Simulation summary

L11 NiCu (R-3m) by DFT-PBEsol => volume 10.8 Å³/atom
Pb2Fe3Hf3Ge (#174) by DFT-PBE => volume 18.5 Å³/atom
CuAu2Pt3 (#12) by DFT-PBEsol => volume 15.0 Å³/atom
ferrite (iron) by MACE-MPA-0 (machine-learned potential) => volume 11.9 Å³/atom [measured: volume 11.64 Å³/atom (10 K, diffraction)]
zinc-blende aluminum phosphide (#216) by MACE-MPA-0+D3(BJ) (machine-learned potential) => volume 20.1 Å³/atom
CuAu2 (#164) by EAM (force field) => volume 14.9 Å³/atom
Pb4AuRh (#97) by DFT-PBEsol => volume 23.3 Å³/atom
ordered Nb3Al0.5Ga0.5 (#200) by PET-MAD-S 1.6 (machine-learned potential) => volume 17.4 Å³/atom